First-principles data

SevenNet-l3i5 (machine-learned potential) run on WPt₂Cu intermetallic [P4/mmm, No. 123] (remark: doubtful: it relaxed to a cell whose proportions differ from the given one's by over 8%) finished: lowest optical phonon frequency at Γ (imaginary shown as negative) = 88.18 cm-1
r2SCAN run on InAgGeSe₄ [I4̄, No. 82] finished: lowest optical phonon frequency at Γ (imaginary shown as negative) = 45.80 cm-1
DD-r2SCANH run on β′-MoO3 [P21/c], +1% biaxial strain in the (001) plane finished: calculated smallest direct gap = 2.794 eV [experiment: MoO3 (orthorhombic alpha-MoO3, Pnma): smallest direct gap = 3.2 eV (nanostructure, diffuse reflectance spectroscopy)]
LDA run on GeSe (germanium monoselenide) [R3̄m, No. 166] finished: cell volume per atom = 22.3 Å^3/atom [experiment: GeSe (Pnma): volume = 22.91 Å³/atom (diffraction)]
PBEsol run on In₄N₃Sb [R3m, No. 160] finished: lowest optical phonon frequency at Γ (imaginary shown as negative) = 23.88 cm-1
N12 run on cadmium vanadium gallium carbide CdV₄GaC₂ [P6̄m2, No. 187] finished: calculated band gap = 0.00 eV
PBEsol run on LaAcCs₂Se₂S₂ [P2/m, No. 10] finished: cell volume per atom = 34.5 Å^3/atom
r2SCAN run on Th₄N₄Cl₃F [Cm, No. 8] finished: direction-averaged optical dielectric constant = 4.261, long-wavelength refractive index n_∞ averaged over polarisation directions = 2.064
BEEF-vdW run on calcium magnesium oxide CaMg₃O₄ [Cmmm, No. 65] finished: enthalpy of formation = -2.79 eV atom⁻¹
r2SCAN+rVV10 run on tin indium telluride Sn₂In₂Te₅ [P3̄m1, No. 164] finished: enthalpy of formation = -0.33 eV atom⁻¹
PBEsol+DMFT run on VWSe₃Te [P3m1, No. 156], in the unit cell of WMoSe₃Te finished: max. long-lived d moment (PM state) = 0.804 Bohr magnetons, max. d-shell μ_inst = 2.029 Bohr magnetons, quasiparticle mass enhancement = 1.596
N12 run on KTlS [P3m1] finished: harmonic average of the effective mass of holes over crystal directions = 1.242 m0, isotropic shear modulus μ (Hill approximation) = 6.81 GPa, E_Hill = 17.56 GPa, C11 = 25.50 GPa, C12 = 8.82 GPa
LDA run on cesium rubidium lithium phosphide Cs₃RbLi₂P₂ [Pm, No. 6] finished: m_e* = 0.23 m0
HSE06 run on calcium aluminum silicide Ca₂AlSi [Amm2, No. 38], in the unit cell of Ca₂GaSi finished: density of states within about 0.2 eV of the Fermi energy = 0.231 states/eV per atom, average electron speed at the Fermi level = 5.547 10⁵ m/s
r2SCAN+rVV10 run on indium gallium phosphide InGa₆P₇ [R3m, No. 160], (0001) plane strained biaxially by -2% finished: ΔE vs. the undeformed cell = 10.59 meV/atom, average in-plane stress (tensile positive) = -4.203 GPa
MACE-MPA-0 (machine-learned potential) run on nickel gold silicide NiAu₂Si [I4/mmm, No. 139] (remark: doubtful: the cell is unstable against strain in DFT) finished: C11 = 134.8 GPa, C12 = 166.5 GPa, C13 = 118.8 GPa, C33 = 151.0 GPa, C44 = 22.79 GPa